DFT results

We ran PET-OMat-S+D3(BJ) (machine-learned potential) on chalcopyrite ZnSnAs2 (uniaxial strain ∥ [001]: -1.6%) and found that its mean atomic volume is 25 Å³ per atom. When unstrained ZnSnAs2 (I-42d) is measured, the volume is 25.04 Å³/atom (diffraction).
When WCuAl in P3112 is calculated with mBEEF, the mean atomic volume is 14 Å³ per atom.
When SiC3 in P31m, No. 157 is calculated with DFT-r2SCAN, the mean atomic volume is 8 Å³ per atom.
When VW2MoSi8 in P4/mmm, No. 123 is calculated with DFT-HSE06, the mean atomic volume is 13 Å³ per atom.
We ran r²SCAN+rVV10 on Au2Tl2I3Br5 in P1, No. 1 (-1.5% biaxial strain parallel to (001)) and found that its mean atomic volume is 34 Å³ per atom.
We ran vdW-DF3-opt2 on Ti2TaVGe2 in P-4m2, No. 115 and found that its mean atomic volume is 16 Å³ per atom.
When Sc2Zr2CoNiZn2 in I4mm, No. 107 (at a pressure of 8 GPa) is calculated with PET-OMat-S (machine-learned potential), the mean atomic volume is 16 Å³ per atom.
When Hf2TiSiC4 in P3m1, No. 156 (at a pressure of 4 GPa) is calculated with DFT-PBEsol, the mean atomic volume is 13 Å³ per atom.